{"formula": "CuScPCl", "sg": "R3m", "xc": "PBE+D3(BJ)", "net spin moment [μB/atom]": 0.1}
{"formula": "Fe7Ni", "sg": "P4/mmm", "case": "+3% shear deformation between [110] and [001]", "xc": "PBE", "net spin moment [μB/atom]": 2.2}
{"formula": "L10 FePt", "sg": "P4/mmm", "case": "+1.5% biaxial strain in the (001) plane", "xc": "LDA (VWN)", "net spin moment [μB/atom]": 1.6, "experiment": "unstrained FePt (P4/mmm): net moment = 1.7 μB/atom"}
{"formula": "FeCoNi2", "sg": "Cmmm", "case": "keeping the FeCoPt2 lattice", "xc": "PW91", "net spin moment [μB/atom]": 1.5}